Computed values

Experimentally, LiF (Fm-3m) has a volume of 8.17 Å³/atom (diffraction).
Task: estimate the the RPA on the volume (on PBEsol's orbitals) result for wurtzite lithium fluoride.
Answer: volume by the RPA 10.01 Å³ per atom

In the lab, Mg2Si (Fm-3m) shows a formation enthalpy of -63.59 kJ/mol (cubic).
Task: estimate the HSEsol result for magnesium silicide [Fm-3m, No. 225].
Answer: formation energy -0.19 eV per atom

Task: estimate the r2SCAN result for ScIO₅ [P-1, No. 2].
Answer: volume 11.9 Å³ per atom

Task: estimate the r2SCAN+U result for LiTiF₄ [I4₁/a, No. 88].
Answer: magnetic moment 0.17 μB per atom

Task: estimate the r2SCAN+U result for CrMoO₄ [I4₁md, No. 109].
Answer: density 5.53 g/cm³

Q: What does r2SCAN give for K₄MnOF₄ [R3m, No. 160]?
A: The largest atomic moment is 3.95 μB, the magnetisation is 0.00 T and the lead of parallel spins over the best other order is -110.1 meV per magnetic atom.

Task: estimate the DD-r2SCANH with spin-orbit coupling result for RbPO3 [Pnma].
Answer: calculated band gap 9.58 eV

Q: What does r2SCAN+rVV10 give for RbZn₄Sb₃ [P4/mmm, No. 123]?
A: The volume is 26.4 Å³ per atom.

Q: What does r2SCAN give for Ba₂AuInO₄ [P4/mmm, No. 123]?
A: The magnetic moment is 0.00 μB per atom.

Q: What does r2SCAN give for NaCrTe [P4/nmm, No. 129]?
A: The volume is 24.6 Å³ per atom.

Task: estimate the PBE result for K2Mg4SnSb2 [I4/mmm].
Answer: volume 30.5 Å³ per atom

As measured, ScAl3C3 (P63/mmc) has a volume of 11.68 Å³/atom (diffraction).
Task: estimate the r2SCAN result for ScAl₃C₃ [P6₃/mmc, No. 194].
Answer: volume 11.6 Å³ per atom

Q: What does r2SCAN give for UTeO6 [R-3]?
A: The formation energy is -2.10 eV per atom.

Q: What does r2SCAN give for Na₅Mn₅P₄N [Pmmn, No. 59]?
A: The magnetic moment is 0.00 μB per atom.

Task: estimate the r2SCAN result for Pr2CoAlO6 [P2/c] (remark: 4f moments left out).
Answer: magnetic moment 0.00 μB per atom

Q: What does r2SCAN give for strontium hexafluorozirconate [Fm-3m, No. 225]?
A: The magnetic moment is 0.00 μB per atom.

Task: estimate the r2SCAN+U result for TlMoF₆ [C2/m, No. 12].
Answer: calculated least direct gap 1.50 eV

Q: What does r2SCAN give for Ti₂PtAu [I4/mmm, No. 139]?
A: The largest atomic moment is 0.74 μB, the magnetisation is 0.00 T, the size of the spin polarisation at Fermi level is 0.0 % and the lead of parallel spins over the best other order is -11 meV per magnetic atom.

Task: estimate the r2SCAN result for NaSi₂BO₆ [P-1, No. 2].
Answer: volume 8.7 Å³ per atom

Task: estimate the r2SCAN+rVV10 result for Au₃TaS₄ [R3, No. 146].
Answer: volume 22.8 Å³ per atom

Task: estimate the PET-OMat, by classical dynamics result for Rb₃Mn₄F₁₂ [P4/mmm, No. 123] (element: Rb, temperature: 800, vacancies: 0) (remark: an upper limit).
Answer: log10 of Rb's tracer diffusion coefficient (or its upper limit) at 800 K in the perfect crystal, in dynamics under a universal potential -7.65 cm²/s

Task: estimate the PBE result for Na4FeBi4As [I4/mmm].
Answer: volume 27.0 Å³ per atom

Task: estimate the r2SCAN result for FeNiP [Pnma].
Answer: volume 11.1 Å³ per atom

Task: estimate the r2SCAN+U fit to orders result for LiCoF4 [I41md] (transition: Néel).
Answer: mean-field Néel temperature by the fit to orders 125 K, Curie-Weiss temperature by the fit to orders -152 K, magnon bandwidth by the fit to orders 17 meV and magnon speed by the fit to orders 5.2 km/s